WTiS2Se2 [P3m1] by PBE+D3(BJ) => V/N 19 Å³ per atom
tetragonal Ni2TlS2 [I4/mmm] by PBE => V/N 19 Å³ per atom [measured: volume 18.36 Å³/atom (diffraction)]
tetragonal ordered PbZr0.5Ti0.5O3 [I4mm] by SevenNet-l3i5 (machine-learned potential) => V/N 14 Å³ per atom
rhombohedral AgCrS2 [R3m], +2% isotropic strain within the (0001) plane by PET-OMat-S (machine-learned potential) => V/N 19 Å³ per atom [measured: unstrained AgCrS2 (R3m): volume 17.93 Å³/atom (4 K, diffraction)]